Calculated properties

LiLu<sub>2</sub>O<sub>3</sub>H (Immm) by PBEsol+U → hole mass (harmonic mean over directions) 0.743 m_e
SrMgAg5 (I-4m2) by r²SCAN → lattice constant a 7.264 Å, lattice constant c 5.486 Å, density 7.472 g/cm³, mean distance to the nearest neighbour 2.842 Å
W<sub>2</sub>Sn<sub>2</sub>Te<sub>5</sub>Se<sub>3</sub> (Pm) by optB88-vdW → formation energy -0.08 eV/atom
tetragonal SrCuO<sub>2</sub> by r²SCAN → resistivity times mean free path, ρλ (along c) 2224 10⁻¹⁶ Ω m²
wurtzite InP (P63mc) by PBEsol → volume 25.3 Å³/atom; vs measured: InP (F-43m): volume = 25.27 Å³/atom (diffraction)
SeO<sub>2</sub> (Fdd2) by SOGGA → calculated smallest direct gap 3.234 eV
SnHfS<sub>2</sub>Se<sub>2</sub> (C2) by HSE06 → calculated band gap 1.12 eV
B32 LiAl, +2.25% (110) biaxial strain by PET-MAD-S 1.6 (machine-learned potential) → volume 16.5 Å³/atom
Zr3NiCu2Al3 (P-62m) by PBEsol → volume 16.0 Å³/atom
HgZn<sub>4</sub>S<sub>3</sub>Te<sub>2</sub> (Imm2) by r²SCAN → hole mass (harmonic mean over directions) 0.499 m_e
CdZn<sub>4</sub>Se<sub>5</sub> (I-4m2) by HSE06 → volume 24.2 Å³/atom
chalcopyrite CuBS<sub>2</sub>, +1% uniaxial deformation along [110] by HISS → calculated smallest direct gap 3.188 eV; vs measured: unstrained CuBS2 (I-42d): band gap = 3.61 eV (powder, UV-Vis diffuse reflectance)